Relaxed structures from a DFT study of interstitial Ni in WSe2 (P63/mmc)

They can include metastable forms and reference structures, such as a clean host or a free molecule. Learned potentials proposed many of the starting structures, and made any amorphous part.

A periodic cell (NiSe36W18, charge +2), relaxed in HSE06 with forces of up to 0.12 eV/Å left:
55
Lattice="9.9001 0 0 4.95 8.5737 0 0 0 13.1509" pbc="T T T"
Ni 3.293 1.902 0.496
Se 1.573 0.908 1.688
Se 5.027 0.91 1.684
Se 8.252 0.957 1.679
Se 6.607 3.814 1.672
Se 9.9 3.814 1.671
Se 3.303 3.898 1.683
Se 4.955 6.666 1.678
Se 8.253 6.666 1.67
Se 11.552 6.668 1.674
W 3.295 1.901 3.312
W 6.609 1.916 3.332
W 9.88 1.916 3.334
W 4.964 4.764 3.332
W 8.248 4.761 3.321
W 11.529 4.767 3.332
W 6.599 7.597 3.334
W 9.894 7.599 3.332
W 13.195 7.616 3.327
Se 1.653 0.958 4.963
Se 4.948 0.958 4.962
Se 8.248 0.954 4.982
Se 3.3 3.81 4.962
Se 6.61 3.82 4.983
Se 9.895 3.82 4.984
Se 4.948 6.67 4.982
Se 8.253 6.665 4.984
Se 11.553 6.673 4.983
Se 3.3 1.903 8.193
Se 6.612 1.907 8.174
Se 9.887 1.904 8.175
Se 4.96 4.769 8.175
Se 8.25 4.761 8.197
Se 11.538 4.768 8.174
Se 6.595 7.605 8.175
Se 9.901 7.604 8.173
Se 13.197 7.616 8.193
W 1.623 0.937 9.811
W 4.989 0.934 9.81
W 8.255 0.96 9.834
W 6.601 3.811 9.833
W 9.911 3.809 9.833
W 3.304 3.855 9.811
W 4.958 6.669 9.834
W 8.254 6.681 9.834
W 11.547 6.667 9.833
Se 3.302 1.905 11.37
Se 6.599 1.9 11.482
Se 9.898 1.899 11.481
Se 4.947 4.765 11.482
Se 8.249 4.763 11.479
Se 11.549 4.765 11.483
Se 6.594 7.622 11.482
Se 9.902 7.619 11.483
Se 13.196 7.619 11.481

A periodic cell (NiSe36W18), relaxed in DD-RSH-CAM:
55
Lattice="9.9001 0 0 4.95 8.5737 0 0 0 13.1509" pbc="T T T"
Ni 3.281 1.898 0.585
Se 1.547 0.897 1.607
Se 5.047 0.909 1.609
Se 6.609 3.817 1.648
Se 9.898 3.816 1.645
Se 3.309 3.917 1.605
Se 8.252 6.666 1.645
Se 8.25 0.959 1.656
Se 4.953 6.667 1.655
Se 11.552 6.67 1.654
W 3.294 1.9 3.228
W 6.606 1.917 3.31
W 9.883 1.915 3.311
W 4.963 4.761 3.309
W 8.25 4.763 3.305
W 11.535 4.761 3.304
W 6.6 7.601 3.309
W 9.892 7.606 3.305
W 13.196 7.618 3.307
Se 1.678 0.969 4.924
Se 4.924 0.969 4.923
Se 3.301 3.78 4.923
Se 8.25 0.954 4.967
Se 6.609 3.817 4.968
Se 9.902 3.815 4.965
Se 4.951 6.668 4.966
Se 8.253 6.67 4.965
Se 11.55 6.668 4.962
Se 3.299 1.904 8.215
Se 6.601 1.904 8.197
Se 9.895 1.903 8.196
Se 4.951 4.763 8.196
Se 8.25 4.762 8.206
Se 11.546 4.764 8.196
Se 6.597 7.616 8.195
Se 9.9 7.617 8.196
Se 13.199 7.619 8.204
W 1.638 0.946 9.852
W 4.97 0.945 9.854
W 8.254 0.96 9.856
W 3.303 3.833 9.854
W 6.601 3.811 9.855
W 9.909 3.81 9.855
W 4.958 6.669 9.856
W 8.254 6.678 9.855
W 11.55 6.669 9.854
Se 3.297 1.903 11.478
Se 6.601 1.902 11.512
Se 9.898 1.9 11.512
Se 4.95 4.763 11.512
Se 8.251 4.761 11.508
Se 11.547 4.764 11.512
Se 6.597 7.618 11.512
Se 9.901 7.616 11.512
Se 13.199 7.618 11.508

A periodic cell (NiSe36W18), relaxed in DD-RSH-CAM with forces of up to 0.25 eV/Å left:
55
Lattice="9.9001 0 0 4.95 8.5737 0 0 0 13.1509" pbc="T T T"
Ni 3.292 1.905 0.521
Se 1.547 0.894 1.666
Se 5.053 0.9 1.669
Se 8.249 0.96 1.681
Se 6.616 3.819 1.675
Se 9.891 3.814 1.666
Se 3.306 3.93 1.666
Se 4.953 6.669 1.681
Se 8.249 6.659 1.666
Se 11.548 6.668 1.686
W 3.305 1.917 3.288
W 6.617 1.924 3.344
W 9.867 1.927 3.342
W 4.974 4.766 3.342
W 8.253 4.765 3.332
W 11.522 4.756 3.337
W 6.604 7.577 3.343
W 9.881 7.593 3.339
W 13.197 7.62 3.332
Se 1.67 0.963 4.957
Se 4.935 0.96 4.966
Se 8.25 0.951 4.998
Se 3.302 3.8 4.966
Se 6.617 3.821 4.999
Se 9.893 3.817 5
Se 4.949 6.669 4.996
Se 8.252 6.66 5.002
Se 11.548 6.666 4.985
Se 3.299 1.903 8.173
Se 6.613 1.909 8.164
Se 9.884 1.907 8.164
Se 4.96 4.769 8.165
Se 8.251 4.763 8.186
Se 11.539 4.769 8.164
Se 6.595 7.606 8.162
Se 9.901 7.607 8.163
Se 13.196 7.617 8.183
W 1.624 0.937 9.804
W 4.984 0.937 9.805
W 8.253 0.956 9.832
W 3.303 3.847 9.807
W 6.602 3.812 9.831
W 9.91 3.81 9.831
W 4.957 6.671 9.831
W 8.253 6.678 9.83
W 11.548 6.667 9.832
Se 3.297 1.901 11.363
Se 6.598 1.901 11.485
Se 9.901 1.898 11.486
Se 4.947 4.764 11.485
Se 8.251 4.762 11.483
Se 11.551 4.761 11.487
Se 6.597 7.622 11.485
Se 9.9 7.621 11.486
Se 13.198 7.617 11.487

A periodic cell (NiSe36W18, charge +2), relaxed in DD-RSH-CAM with forces of up to 0.19 eV/Å left:
55
Lattice="9.9001 0 0 4.95 8.5737 0 0 0 13.1509" pbc="T T T"
Ni 3.291 1.908 0.505
Se 6.611 3.818 1.641
Se 9.894 3.816 1.64
Se 4.954 6.67 1.648
Se 8.251 6.663 1.639
Se 11.555 6.674 1.637
Se 1.561 0.903 1.678
Se 5.039 0.916 1.662
Se 8.251 0.958 1.65
Se 3.311 3.912 1.665
W 3.292 1.899 3.262
W 6.611 1.918 3.302
W 9.875 1.914 3.308
W 4.968 4.765 3.302
W 8.249 4.761 3.293
W 11.527 4.77 3.297
W 6.597 7.594 3.307
W 9.895 7.597 3.296
W 13.195 7.616 3.3
Se 1.654 0.955 4.941
Se 4.945 0.953 4.933
Se 3.298 3.807 4.932
Se 8.248 0.951 4.963
Se 6.61 3.816 4.965
Se 9.899 3.82 4.965
Se 4.948 6.667 4.963
Se 8.258 6.664 4.965
Se 11.551 6.669 4.96
Se 3.3 1.904 8.213
Se 6.611 1.909 8.195
Se 9.887 1.907 8.196
Se 4.96 4.769 8.195
Se 8.25 4.763 8.217
Se 11.538 4.77 8.194
Se 6.595 7.606 8.196
Se 9.902 7.605 8.194
Se 13.196 7.617 8.21
W 1.619 0.935 9.841
W 4.993 0.931 9.84
W 3.303 3.859 9.839
W 8.253 0.959 9.861
W 6.602 3.812 9.865
W 9.91 3.81 9.864
W 4.957 6.668 9.861
W 8.254 6.68 9.864
W 11.548 6.668 9.864
Se 3.302 1.904 11.376
Se 6.604 1.897 11.513
Se 9.892 1.897 11.513
Se 4.947 4.768 11.514
Se 8.251 4.762 11.513
Se 11.547 4.766 11.518
Se 6.591 7.616 11.512
Se 9.903 7.614 11.518
Se 13.197 7.617 11.514

A periodic cell (NiSe36W18, charge +2, net moment 2 μB), relaxed in DD-RSH-CAM with forces of up to 0.15 eV/Å left:
55
Lattice="9.9001 0 0 4.95 8.5737 0 0 0 13.1509" pbc="T T T"
Ni 3.247 1.885 0.443
Se 1.518 0.873 1.742
Se 5.047 0.918 1.705
Se 8.249 0.961 1.703
Se 6.623 3.826 1.689
Se 9.896 3.815 1.686
Se 3.321 3.921 1.707
Se 4.957 6.666 1.703
Se 8.251 6.664 1.686
Se 11.552 6.671 1.687
W 3.291 1.9 3.329
W 8.258 4.766 3.345
W 11.525 4.766 3.348
W 9.89 7.597 3.347
W 6.614 1.932 3.355
W 9.868 1.926 3.37
W 4.982 4.763 3.357
W 6.603 7.58 3.371
W 13.193 7.615 3.35
Se 1.655 0.956 4.995
Se 4.945 0.96 4.983
Se 8.243 0.952 5.017
Se 3.303 3.805 4.983
Se 6.622 3.823 5.02
Se 9.903 3.826 5.022
Se 4.946 6.663 5.019
Se 8.266 6.664 5.023
Se 11.548 6.668 5.007
Se 6.622 1.909 8.141
Se 9.883 1.904 8.148
Se 4.966 4.778 8.141
Se 11.529 4.775 8.139
Se 6.592 7.604 8.147
Se 9.901 7.596 8.14
Se 3.303 1.906 8.164
Se 8.249 4.762 8.175
Se 13.194 7.616 8.172
W 1.611 0.93 9.786
W 5.012 0.921 9.777
W 8.254 0.96 9.818
W 6.596 3.809 9.814
W 9.913 3.807 9.815
W 3.303 3.881 9.777
W 4.959 6.668 9.817
W 8.253 6.684 9.815
W 11.541 6.663 9.816
Se 3.322 1.917 11.283
Se 6.601 1.898 11.466
Se 9.899 1.898 11.469
Se 4.947 4.765 11.466
Se 8.248 4.76 11.463
Se 11.547 4.762 11.471
Se 6.595 7.62 11.469
Se 9.9 7.616 11.471
Se 13.194 7.615 11.468

A periodic cell (NiSe36W18), relaxed in HSE06 with forces of up to 0.15 eV/Å left:
55
Lattice="9.9001 0 0 4.95 8.5737 0 0 0 13.1509" pbc="T T T"
Ni 3.289 1.898 0.573
Se 1.553 0.9 1.62
Se 5.043 0.91 1.617
Se 3.308 3.912 1.615
Se 8.25 0.959 1.668
Se 6.607 3.816 1.661
Se 9.898 3.816 1.658
Se 4.952 6.667 1.668
Se 8.252 6.667 1.657
Se 11.552 6.67 1.667
W 3.294 1.9 3.236
W 6.606 1.916 3.319
W 9.885 1.915 3.32
W 4.962 4.761 3.318
W 8.249 4.763 3.313
W 11.534 4.76 3.313
W 6.601 7.603 3.318
W 9.891 7.607 3.314
W 13.196 7.618 3.316
Se 1.677 0.969 4.929
Se 4.923 0.969 4.928
Se 3.3 3.778 4.928
Se 8.25 0.953 4.973
Se 6.607 3.816 4.973
Se 9.9 3.815 4.971
Se 4.95 6.668 4.972
Se 8.253 6.669 4.971
Se 11.55 6.669 4.969
Se 3.299 1.904 8.213
Se 6.601 1.905 8.191
Se 9.896 1.904 8.19
Se 4.951 4.763 8.191
Se 8.25 4.762 8.2
Se 11.547 4.764 8.19
Se 6.597 7.617 8.19
Se 9.9 7.617 8.19
Se 13.199 7.62 8.198
W 1.639 0.946 9.845
W 4.968 0.945 9.847
W 8.254 0.961 9.846
W 3.303 3.832 9.848
W 6.6 3.811 9.846
W 9.91 3.809 9.846
W 4.959 6.668 9.846
W 8.254 6.678 9.846
W 11.549 6.669 9.844
Se 3.297 1.903 11.482
Se 6.599 1.903 11.499
Se 9.899 1.901 11.499
Se 4.95 4.762 11.499
Se 8.25 4.762 11.494
Se 11.548 4.764 11.499
Se 6.597 7.619 11.499
Se 9.902 7.617 11.5
Se 13.199 7.618 11.494
